Calculated properties

Formula, Symmetry, Case, Method, Volume [Å³/atom], lab value
NV, P63/mmc, no spin, DFT-r2SCAN, 8.6, NV (Fm-3m): volume = 8.79 Å³/atom (diffraction)
FeBi, P63/mmc, -, r²SCAN+rVV10, 21.1, -
MoNb2O7, P21/c, -, HSE06+D3, 11.4, -
CoMn3, Cmcm, -, DFT-r2SCAN, 12.9, -
B6W, R-3m, -, DFT-r2SCAN, 7.9, -
Cd2Ga3P3Se2, P63/mmc, -, r²SCAN+rVV10, 23.0, -
LiBa2Ge3, P6/mmm, -, DFT-r2SCAN, 28.0, -
Fe4SiV2Zn, P4/mmm, -, DFT-r2SCAN, 11.7, -